BiOBr (Pnma); HSEsol; calculated band gap 3.56 eV; vs measured: BiOBr (P4/nmm): band gap = 2.83 eV (powder, diffuse reflectance)
trigonal Cs2NaLaAs2 (P3m1, #156); HSE06; calculated band gap 0.00 eV
monoclinic OsAsTe (P2_1/c, #14), start: r²SCAN; GW (G0W0 from r2SCAN); calculated band gap 1.66 eV
monoclinic Li2ZrS3 (C2/m, #12); HSE06; calculated band gap 2.24 eV
RaSbI (Pnma); HSE06; calculated band gap 1.02 eV
cubic Tl2AgAlF6 (Fm-3m, #225); PBE0; calculated band gap 5.75 eV
tetragonal Na2PdF4 (P4/mmm, #123); HSE06; calculated band gap 2.69 eV
hexagonal CsNaGeF6 (P6_3mc, #186); r2SCANh; calculated band gap 8.32 eV
monoclinic ThHfBr2Cl6 (C2, #5); HSE06; calculated band gap 3.12 eV
Cs2PbI4 (I4/mmm); HSE06; calculated band gap 2.30 eV
trigonal Ca3ZnSi5O14 (P321, #150); HSE06; calculated band gap 6.12 eV
KLuHgTe3 (R3m); HSE06; calculated band gap 1.43 eV
monoclinic HfSe2S (P2_1/m, #11); HSE06; calculated band gap 1.19 eV
KTaO3 (Pm-3m); HSE06; calculated band gap 3.60 eV; vs measured: band gap = 3.5 eV (n-type)
In2Te3 (P21/c); HSE06; calculated band gap 1.54 eV; vs measured: In2Te3 (sphalerite, high-temperature, F-43m): band gap = 1.0 eV (298 K, approximate)
orthorhombic CaCO3 (P2_12_12_1, #19); HSE06; calculated band gap 7.14 eV
orthorhombic Ta3W2Ni2Os (Pmma, #51); PBE; calculated band gap 0.00 eV
monoclinic Ca3AlN3 (C2/m, #12); HSE06; calculated band gap 2.78 eV
Hg4TeI2 (Fmm2); rev-vdW-DF2; calculated band gap 0.48 eV
(C3N3Cl3)(Cl2)2 (Cm); PBE+D3; calculated band gap 2.88 eV
Mo(OH)3 (P-1); PBE; calculated band gap 0.00 eV
trigonal Bi2Te (P-3m1, #164); r2SCAN+rVV10; calculated band gap 0.00 eV
orthorhombic ordered K0.5Na0.5C (Pnma, #62); DD-RSH-CAM; calculated band gap 7.65 eV
orthorhombic BPS4 (I222, #23); HSE06; calculated band gap 3.48 eV; vs measured: BPS4 (alloy, Ibam): band gap = 3.3 eV (UV-vis-NIR spectroscopy)
monoclinic Fr2AgTaS4 (C2, #5); HSE06; calculated band gap 3.39 eV
hexagonal Ba3Ca3P2S4 (P-62m, #189); HSEsol; calculated band gap 1.40 eV
orthorhombic NbSb (Cmcm, #63); r2SCAN; calculated band gap 0.00 eV
Cs2PoF6 (P31c); DD-r2SCANH with spin-orbit coupling; calculated band gap 7.88 eV
trigonal K2LiAlF6 (P-3m1, #164); r2SCAN0; calculated band gap 11.49 eV
orthorhombic Ba2GeS4 (Pnma, #62); r2SCANh; calculated band gap 3.43 eV
Nb5Ir3 (P63/mcm); r2SCAN; calculated band gap 0.00 eV
rhombohedral MgZrN2 (R-3m, #166); TASK; calculated band gap 1.86 eV